{"compound": "InAlPSb", "space_group": "R3m", "system": "Se substituting for P, 1 in 7", "method": "PBEsol", "lattice parameter a [Å]": 4.261, "c-axis lattice parameter [Å]": 20.99, "mean dopant-site bond length (CN = 4) [Å]": 2.715, "ΔV_atom/V_atom [%]": 1.867}
{"compound": "WC-type TaC", "space_group": "P-6m2", "method": "PBEsol", "lattice parameter a [Å]": 3.025, "c-axis lattice parameter [Å]": 2.862}
{"compound": "trigonal ScInAlN3", "space_group": "P3m1", "method": "PBE", "lattice parameter a [Å]": 3.143, "c-axis lattice parameter [Å]": 15.44}
{"compound": "PdSn", "space_group": "Pnma", "method": "r²SCAN", "lattice parameter a [Å]": 6.156, "lattice parameter b [Å]": 3.916, "c-axis lattice parameter [Å]": 6.479, "mass per unit volume [g/cm³]": 9.576, "mean nearest-neighbour (NN) spacing [Å]": 2.668, "shortest interatomic distance d_min [Å]": 2.668, "observed": "a = 6.13, b = 3.87, c = 6.32 Å (diffraction, on the paper's own axes)"}
{"compound": "monoclinic HfZrTi4N6", "space_group": "C2/m", "system": "carbon at the nitrogen position (next to 1 Hf, 3 Ti and 2 Zr), doped with 8.33% carbon", "method": "r²SCAN", "lattice parameter a [Å]": 15.94, "lattice parameter b [Å]": 3.090, "c-axis lattice parameter [Å]": 5.357, "mean dopant-site bond length (CN = 6) [Å]": 2.182, "ΔV_atom/V_atom [%]": 0.634}
{"compound": "monoclinic Sn2Si3GeN8", "space_group": "Pm", "method": "r²SCAN", "lattice parameter a [Å]": 7.920, "lattice parameter b [Å]": 3.091, "c-axis lattice parameter [Å]": 8.060}
{"compound": "rhombohedral Hf2Ti2NbN5", "space_group": "R3m", "system": "tantalum at the niobium position, 1 in every 4 substituted", "method": "r²SCAN", "lattice parameter a [Å]": 3.113, "c-axis lattice parameter [Å]": 37.99, "mean dopant-site bond length (CN = 6) [Å]": 2.196, "ΔV_atom/V_atom [%]": 0.027}
{"compound": "orthorhombic TiNb2N3", "space_group": "Cmcm", "method": "r²SCAN", "lattice parameter a [Å]": 2.963, "lattice parameter b [Å]": 15.36, "c-axis lattice parameter [Å]": 5.422, "mass per unit volume [g/cm³]": 7.419, "mean nearest-neighbour (NN) spacing [Å]": 2.172, "shortest interatomic distance d_min [Å]": 2.153}
{"compound": "trigonal Ru2IrCo", "space_group": "P3m1", "system": "gold at the ruthenium position (site 2 of 6), doped with 5.56% gold", "method": "PBE", "lattice parameter a [Å]": 2.708, "c-axis lattice parameter [Å]": 25.46, "mean dopant-site bond length (CN = 12) [Å]": 2.719, "ΔV_atom/V_atom [%]": 0.693}
{"compound": "HfTi3O8", "space_group": "P2/m", "system": "F substituting for O (site 2 of 4), 12.5% F", "method": "PBE", "lattice parameter a [Å]": 4.749, "lattice parameter b [Å]": 3.054, "c-axis lattice parameter [Å]": 9.469, "mean dopant-site bond length (CN = 3) [Å]": 2.167, "ΔV_atom/V_atom [%]": 2.682}
{"compound": "Ir2Pd2GeSi", "space_group": "P3m1", "method": "PBE", "lattice parameter a [Å]": 4.120, "c-axis lattice parameter [Å]": 6.202, "mass per unit volume [g/cm³]": 12.72, "mean nearest-neighbour (NN) spacing [Å]": 2.486, "shortest interatomic distance d_min [Å]": 2.447}
{"compound": "monoclinic Ga4Al2P5N", "space_group": "C2", "method": "r²SCAN", "lattice parameter a [Å]": 5.301, "lattice parameter b [Å]": 15.73, "c-axis lattice parameter [Å]": 5.297, "conventional unit cell angle β [degrees]": 90.08}
{"compound": "monoclinic Sb4SSe3I4", "space_group": "Pm", "system": "phosphorus at the selenium position (site 2 of 3), 1 in every 6 substituted", "method": "PBE+D3(BJ)", "lattice parameter a [Å]": 8.603, "lattice parameter b [Å]": 4.053, "c-axis lattice parameter [Å]": 10.29, "mean dopant-site bond length (CN = 3) [Å]": 2.617, "ΔV_atom/V_atom [%]": -1.151}
{"compound": "monoclinic In2Te2S", "space_group": "Cm", "method": "PBE", "lattice parameter a [Å]": 14.33, "lattice parameter b [Å]": 4.262, "c-axis lattice parameter [Å]": 6.188, "mass per unit volume [g/cm³]": 4.944, "mean nearest-neighbour (NN) spacing [Å]": 2.661, "conventional unit cell angle β [degrees]": 113.3}
{"compound": "tetragonal GdRu2Si2", "space_group": "I4/mmm", "system": "gold at the ruthenium position, doped with 25% gold", "method": "PBE", "lattice parameter a [Å]": 4.145, "c-axis lattice parameter [Å]": 10.01, "mean dopant-site bond length (CN = 4) [Å]": 2.524, "ΔV_atom/V_atom [%]": 1.486}
{"compound": "tetragonal CuBiOTe", "space_group": "P4/nmm", "system": "manganese at the copper position, 1 in every 8 substituted", "method": "PBEsol", "lattice parameter a [Å]": 4.006, "c-axis lattice parameter [Å]": 9.592, "mean dopant-site bond length (CN = 8) [Å]": 2.762, "ΔV_atom/V_atom [%]": 1.056}